Computed values

| Compound | Space group | System | Theory | Remark | Result | expt. |
|---|---|---|---|---|---|---|
| trigonal ZnSn₂SeTe₂ | P3̄m1 | - | PET-OMAD-S (machine-learned potential) | - | elastic constant C44 20.92 GPa | - |
| hexagonal LaH₂F | P6/mmm | +0.8% [112̄0] uniaxial strain | DFT-PBEsol | without LO-TO splitting | highest zone-center phonon frequency 1119 cm⁻¹ | - |
| rhombohedral ordered GeSe₀.₅Te₀.₅ | R3̄m | - | DFT-PBEsol | - | volume 23.4 Å³ per atom | - |
| monoclinic Ge₂Si | C2/m | -0.5% equibiaxial strain in (010) | DFT-PBE | - | theoretical band gap 0.33 eV | - |
| WMoSTe2Se | Pmn21 | +3.6% biaxial strain in the (010) plane, other dimensions held | PBE+D3(BJ) | - | mean electron effective mass 0.64 electron masses | - |
| orthorhombic ordered W₀.₅Mo₀.₅ | Cmmm | +1% equibiaxial strain in (100) | PET-OMat-S (machine-learned potential) | - | lowest optical phonon at the zone centre (negative if imaginary) 135.4 cm⁻¹ | - |
| trigonal ordered MoS₀.₅SeTe₀.₅ | P3m1 | applied [112̄0]–[0001] shear of +6.75% | DFT-HSE06 | - | theoretical band gap 0.78 eV | - |
| orthorhombic CrCoO₄ | Pnma | - | revTPSS | - | largest spin moment on one atom 0.617 μB | - |
| TiWN | Cm | - | DFT-r2SCAN | - | shortest distance from Ti to its first shell of neighbours 2.053 Å; longest distance from Ti to its first shell of neighbours 2.092 Å | - |
| Sn3GeO8 | Cmmm | - | MACE-MPA-0+D3(BJ) (machine-learned potential) | - | lowest optical phonon at the zone centre (negative if imaginary) 107.2 cm⁻¹ | - |
| PbIn2ZrO6 | R32 | - | DFT-PBE | - | formation energy -1.77 eV per atom | - |
| tetragonal Ni₄CoSi₁₀ | I4/m | - | PET-OMat-S (machine-learned potential) | - | bulk modulus 144 GPa | - |
| monoclinic Sn₂Cu₃Ni₃ | Pm | +0.75% [001] uniaxial strain | RPBE | - | density of states within about 0.2 eV of the Fermi level 0.514 states/eV per atom | - |
| tetragonal Pb₃STe₂ | I4/mmm | - | B3LYP | - | theoretical band gap 1.18 eV | - |
| tetragonal CdO | P4₂/mnm | - | DFT-PBE | - | volume 17.9 Å³ per atom | CdO (Fm-3m): volume = 12.95 Å³/atom (diffraction) |
| trigonal In₆P₃As₂Sb | P3m1 | -1.5% equibiaxial strain in (0001) | PBE0 | - | theoretical band gap 0.46 eV | - |
| MoS₂ | - | nanosheet, -2.4% in-plane biaxial strain | non-SCC DFTB+LJ (tight binding) | - | mean electron effective mass 0.65 electron masses | - |
| ordered Hf₀.₅Ti₀.₅SSe | - | nanosheet, +1.5% in-plane biaxial strain | PET-OMat-S (machine-learned potential) | - | energy relative to the unstrained cell 4.224 meV/atom; mean in-plane stress, positive in tension 1.181 N/m | - |
| orthorhombic In₂Sc₃Y₂N₇ | Imm2 | - | DFT-PBE | - | formation energy -1.17 eV per atom | - |
| monoclinic Zn₄Cd₂S₃Te₃ | Cm | +1% equibiaxial strain in (001) | DFT-PBE | - | theoretical band gap 0.50 eV | - |
| paraelectric NbLiO₃ | - | under 3 GPa pressure | DFT-PBEsol | - | lattice constant a 5.150 Å; lattice constant c 13.57 Å; density 4.726 g/cm³; mean distance to the nearest neighbour 1.945 Å; shortest distance from Li to its first shell of neighbours 1.938 Å; longest distance from Li to its first shell of neighbours 1.938 Å | NbLiO3 (R-3c) at ambient pressure: a = 5.138, c = 13.499 Å (diffraction); NbLiO3 (R3c) at ambient pressure: density = 4.64 g/cm³ (298 K) |
| calcite-type GaBO₃ | R3̄c | - | AM05 | - | volume 8.7 Å³ per atom | volume = 8.53 Å³/atom (100 K, diffraction) |
| cubic TiCrSr₂O₆ | Fm3̄m | - | SevenNet-0 (machine-learned potential) | without LO-TO splitting | highest zone-center phonon frequency 698 cm⁻¹ | - |
| B2 NiAl | Pm-3m | at 4.5 GPa | r²SCAN+rVV10 | - | theoretical band gap 0.00 eV | NiAl (CsCl structure, Pm-3m) at ambient pressure: band gap = 0 eV (metallic, no gap) |